Calculations on monoclinic C$_{2}$Se$_{2}$Cl$_{4}$ in C2/m with r²SCAN+D4 yield a computed least direct gap of 1.96 eV.

With DFT-HSE06, we obtain for triclinic Na$_{2}$Ba$_{2}$UO$_{2}$S$_{4}$ in P$\bar{1}$ a computed least direct gap of 2.63 eV.

With DFT-HSE06, we obtain for Hg₂AsBr in Pmma a computed least direct gap of 1.22 eV.

Calculations on monoclinic InBO$_{2}$ in P2$_{1}$ with DFT-PBE yield a computed least direct gap of 2.71 eV.

Calculations on tetragonal sodium silver telluride (Na$_{5}$AgTe$_{3}$) in I$\bar{4}$m2 with DFT-HSE06 yield a computed least direct gap of 2.30 eV.

Calculations on orthorhombic NaNO$_{3}$ in Ama2 with DFT-HSE06 yield a computed least direct gap of 5.29 eV.

With DFT-HSE06, we obtain for orthorhombic SbNS$_{2}$Cl$_{6}$ in Immm a computed least direct gap of 2.62 eV.

With r²SCAN+rVV10, we obtain for orthorhombic BN in Immm a computed least direct gap of 5.11 eV. In experiments on BN (hexagonal (layered), P63/mmc), the smallest direct gap is 6.42 eV (film, 300 K, photocurrent excitation spectroscopy).

Calculations on Tl3(BH4)Cl2 in P3m1 with vdW-DF-cx yield a computed least direct gap of 2.77 eV.

With DFT-r2SCAN, we obtain for orthorhombic lithium magnesium chloride (Li$_{2}$MgCl$_{4}$) in Cmmm a computed least direct gap of 6.74 eV.

With DFT-HSE06, we obtain for monoclinic yttrium bromide (Y$_{2}$Br$_{3}$) in C2/m a computed least direct gap of 1.26 eV.

Calculations on monoclinic uranium titanium vanadium oxide (UTiV$_{2}$O$_{10}$) in C2/c with DFT-HSE06 yield a computed least direct gap of 3.56 eV.

Calculations on tetragonal HgIn$_{2}$SiTe$_{4}$ in I$\bar{4}$2m with DFT-HSE06 yield a computed least direct gap of 0.18 eV.

Calculations on Ba2Mg2SiAs4 in Ibam with DFT-r2SCAN yield a computed least direct gap of 1.27 eV.

With DFT-HSE06, we obtain for rhombohedral ordered GaSe$_{0.25}$S$_{0.75}$ in R3m a computed least direct gap of 2.29 eV.

With DFT-HSE06, we obtain for tetragonal SrMnSbF in P4/nmm a computed least direct gap of 1.55 eV.